Calculated properties

BiAl3Te6 in P-1 by r2SCAN+rVV10 → density 5.01 g/cm^3, E_hull (compound itself excluded from the hull) 61 meV per atom, cohesive energy of the solid 3.28 eV atom⁻¹
Ag2TeO3 in P21/c, (001) surface by DFT-r2SCAN → surface energy 0.27 J m⁻²
NaBi2SbO6 in P21/c, no spin by r2SCAN+rVV10 → E_f -1.59 eV atom⁻¹
LiMgMn2Ge2 in P4mm by DFT-r2SCAN → net magnetization μ₀M with unconstrained spin directions 0.41 T, ΔE = E(FM) − E(lowest order, noncollinear included) 158 meV per magnetic atom
PaZr3Re6Os2 in P3m1 by DFT-r2SCAN → E_f -0.36 eV atom⁻¹
InTiO3 in C2/m by r2SCAN+U → computed smallest direct gap 2.08 eV
Pt3AgO in Pm by DFT-r2SCAN → E_f -0.10 eV atom⁻¹
CuBe2GaS4 in I-4 by DFT-r2SCAN → magnetic moment per atom 0.00 μ_B/atom
Cu5GaO4 in P1 by DFT-r2SCAN → density 6.82 g/cm^3, E_hull (compound itself excluded from the hull) 36 meV per atom, cohesive energy of the solid 4.24 eV atom⁻¹, DOS at the Fermi level 0.08 per eV per atom
chalcopyrite BeSiAs2, (102)-oriented surface by r2SCAN+rVV10 → surface energy 1.20 J m⁻²
AgSb3Te2 in P-3m1 by r2SCAN+rVV10 → shear elastic modulus 26 GPa, E 68 GPa
Cu3VO4 in I-42m by r2SCAN+U → magnetic moment per atom 0.00 μ_B/atom
Hf2SiN4 in Fddd by DFT-r2SCAN → E_f -1.57 eV atom⁻¹
Nb2VO7 in Pnna by r2SCAN+U+rVV10 → density 5.13 g/cm^3, E_hull (compound itself excluded from the hull) 48 meV per atom
CoAlB4 in Cmmm by DFT-r2SCAN → incompressibility 214 GPa
Ag2Bi2O3 in P-1 by r2SCAN+rVV10 → density 9.23 g/cm^3, E_hull (compound itself excluded from the hull) 75 meV per atom, cohesive energy of the solid 3.74 eV atom⁻¹, DOS at the Fermi level 0.09 per eV per atom
Ca13La3O14 in P4mm by DFT-r2SCAN → E_f -2.96 eV atom⁻¹
LaRuSiO5 in C2/c by DFT-HSE06 → magnetic moment per atom 0.00 μ_B/atom
K5Ti2F13 in Cm by DFT-r2SCAN → E_f -3.43 eV atom⁻¹
CuInZrTe4 in P3m1 by r2SCAN+rVV10 → V/N 30.5 Å³/atom
Al2GeSb2 in P3m1 by r2SCAN+rVV10 → V/N 27.9 Å³/atom
WTeSe in Cm by DFT-HSE06 → computed energy gap 1.41 eV
La2Co2O5 in Pnma by r2SCAN+U → incompressibility 118 GPa
FeOCl in Pmmn by r2SCAN+U → E_f -1.42 eV atom⁻¹ [experimental value: formation enthalpy -411 kJ/mol (powder, 298.15 K, HCl solution calorimetry)]